Crystal, Space group, System, Theory, Remark, Ionization potential [eV], measured
orthorhombic B3SbAs2(010), #44, 10.5 Å film, SCAN, -, 4.89, -
CuPt-ordered In2PAs(11-20), #160, 8.4 Å film, LDA+SOC, -, 5.24, -
Mg3Cd3S3Te2Se, P31m, "(10-10) surface, 13.0 Å film", PBE, -, 5.95, -
orthorhombic GeO2(110), #20, 13.2 Å film, PBE, -, 6.85, -
InP(110), -, 10.4 Å film, PBEsol, -, 5.18, "ionisation energy 5.85 eV ((110) face, photoemission)"
GaAlNP, Cm, "(010) surface, 5.2 Å film", PBEsol, -, 5.23, -
monoclinic Si2COS(010), #9, 12.3 Å film, PBEsol, -, 6.10, -
trigonal GaAlN2(11-20), #156, 6.3 Å film, PBEsol, -, 5.91, -
PtSeTe, -, sheet, PBE, doubtful, 5.58, -
orthorhombic GeSiO4(100), #65, 15.2 Å film, r²SCAN, -, 8.35, -
rhombohedral GaTe, #160, "sheet, 1 layer", HSE06@PBE, -, 5.64, GaTe (C2/m): ionisation energy 4.95 eV
tetragonal rutile SnO2(110), -, 13.5 Å film, TPSS, -, 7.53, SnO2 (P42/mnm): ionisation energy 7.9 eV (valence band maximum relative to vacuum)
rhombohedral CsKPtCl3Br3(11-20), #160, 15.0 Å film, PBEsol, -, 6.51, -
trigonal GaAlP2(11-20), #156, 5.8 Å film, revPBE+D3, -, 5.67, -
monoclinic AlIn5As6(010), #8, 19.1 Å film, RPBE, -, 4.75, -
WS2, -, "neutral tungsten vacancy in a sheet, 36-atom cell", revPBE, -, 5.55, -